Simulation summary

Within r2SCAN, trigonal AlCu2Zn (space group P-3m1) is found to have a phonon-limited resistivity at 300 K of 5.3 μΩ cm. Cu2Ti3O8 (space group C2/m) was studied in HSE06, on the structure from r2SCAN+U, of the electrons alone, at long wavelengths, where its birefringence equals 0.277 and its refractive index equals 2.246. Within r2SCAN, orthorhombic N3ScTi2 (space group Immm) is found to have a formation energy of -2.01 eV/atom. Within r2SCAN+DMFT at 600 K with a fixed double counting, paramagnetic, with an assumed rate for phonons, orthorhombic Fe7Te6 (space group Cmm2) (double counting: fixed, bands: r2scan, kelvin: 600) is found to have a resistivity at 600 K by DMFT of 406 μΩ cm and a paramagnet's Seebeck coefficient at 600 K by DMFT of -14 μV/K. Within r2SCAN, rhombohedral Li2O9Ta2Te (space group R3c) is found to have a shear modulus of 117 GPa and a Young's modulus of 286 GPa. In experiments on GeO2 (P42/mnm), the thermal conductivity is 52.9 W/(m K) (film, 1100 nm, along c, 300 K, time-domain thermoreflectance). tetragonal GeO2 (temperature: 300) was studied in r2SCAN+rVV10, where its lattice thermal conductivity in its best direction at 300 K by the Boltzmann equation in r2SCAN equals 65.02 W/(m K), its mean lattice thermal conductivity with one isotope of each element at 300 K by the Boltzmann equation in r2SCAN equals 52.48 W/(m K), its share of the heat-carrying phonons' scattering that is by four-phonon collisions at 300 K by the Boltzmann equation in r2SCAN equals 2.0 %, its free path beyond which half of the heat is carried at 300 K by the Boltzmann equation in r2SCAN equals 64.7 nm, its lattice thermal conductivity along a at 300 K by the Boltzmann equation in r2SCAN equals 41.86 W/(m K) and its lattice thermal conductivity along b at 300 K by the Boltzmann equation in r2SCAN equals 41.86 W/(m K). The (10-2) surface of Rb2HgZn2GeTe6 (space group P21) was studied in r2SCAN+rVV10, where its surface energy equals 0.21 J/m2. BeGa2S4 (space group I-4) was studied in G0W0@r2SCAN (with r2SCAN's spin-orbit coupling added), where its calculated least direct gap by G0W0 with spin-orbit coupling equals 4.40 eV and its calculated excess of the least direct gap over the band gap by G0W0 with spin-orbit coupling equals 0.00 eV. Within r2SCAN+rVV10, from the Fermi surface, hexagonal Au3SbSn2 (space group P63/mmc) is found to have a mean plasma frequency of 6.94 eV. Within r2SCAN+rVV10, stannite CuGaSe4Zn2 is found to have a volume of 22.0 Å³/atom. Within r2SCAN+rVV10, orthorhombic Hf4MoTe4W (space group Cmmm) is found to have a bulk modulus of 64 GPa. Within r2SCAN+rVV10, orthorhombic AsCs3InSb (space group Ima2) is found to have a formation energy of -0.61 eV/atom. the trigonal Al3Fe2V(0001) surface (space group P-3m1) was studied in r2SCAN, where its work function equals 4.38 eV. the hexagonal PRuTi(10-11) surface (space group P-62m) was studied in r2SCAN+rVV10, where its work function equals 3.88 eV. Within r2SCAN, monoclinic Ag2GaInSe2Te2 (space group Pc) is found to have a lattice thermal conductivity along a at 300 K by the Boltzmann equation in r2SCAN of 1.04 W/(m K), a lattice thermal conductivity along b at 300 K by the Boltzmann equation in r2SCAN of 0.97 W/(m K), a lattice thermal conductivity along c at 300 K by the Boltzmann equation in r2SCAN of 0.92 W/(m K), a free path beyond which half of the heat is carried at 300 K by the Boltzmann equation in r2SCAN of 75.3 nm, a mean lattice thermal conductivity with one isotope of each element at 300 K by the Boltzmann equation in r2SCAN of 0.98 W/(m K) and a share of the heat-carrying phonons' scattering that is by four-phonon collisions at 300 K by the Boltzmann equation in r2SCAN of 27.2 %. tetragonal Pb2PoTe (space group P4/mmm) was studied in r2SCAN+rVV10, where its net magnetic moment equals 0.00 μB/atom. Within r2SCAN, orthorhombic B4MgNb (space group Immm) is found to have a density of 4.80 g/cm³, an energy above competing phases of 11 meV/atom, a cohesive energy of 6.00 eV/atom and a states at Fermi level of 0.19 per eV per atom. The (10-10) surface of BiCu2BS4 (space group P3121) was studied in r2SCAN, where its surface energy equals 0.30 J/m2. Within r2SCAN, hexagonal PaSnTc (space group P-62m) is found to have a formation energy of -0.33 eV/atom. Within r2SCAN with independent particles and G0W0's gap, where absorption reaches 1 per μm, trigonal DyN2STa (space group P3m1) (remark: by direct transitions alone, 0.78 eV above the indirect gap) is found to have a photon energy at which absorption reaches 1 per μm of 2.58 eV. orthorhombic BO3Sc (space group Cmcm) was studied in r2SCAN, where its energy above competing phases equals 34 meV/atom. Within DD-RSH-CAM, CaAl2O4 (space group P21/m) is found to have a calculated band gap of 8.80 eV. Within r2SCAN, orthorhombic CoPd5 (space group Cmmm) is found to have a density of 11.29 g/cm³, a cohesive energy of 4.22 eV/atom and a states at Fermi level of 0.79 per eV per atom. triclinic BiCa4LaO12Ta2 (space group P1) was studied in r2SCAN, where its calculated band gap equals 4.12 eV.